Computed values

In experiments on TmZn (Pm-3m), the shear modulus is 38.1 GPa (single crystal, 300 K, Hill average of measured single-crystal elastic constants), the Young's modulus is 97 GPa (single crystal, 300 K, Hill average of measured single-crystal elastic constants), the Poisson's ratio is 0.27 (single crystal, 300 K, Hill average of measured single-crystal elastic constants), the C11 is 103 GPa (300 K) and the C12 is 55.23 GPa (300 K). cubic TmZn (Pm-3m, #221) was studied in r2SCAN0, where its G_iso equals 46.8 GPa, its polycrystalline elastic modulus E equals 116 GPa, its Poisson's ratio (polycrystalline average) equals 0.235, its C11 equals 111 GPa, its C12 equals 53.5 GPa and its C13 equals 53.5 GPa.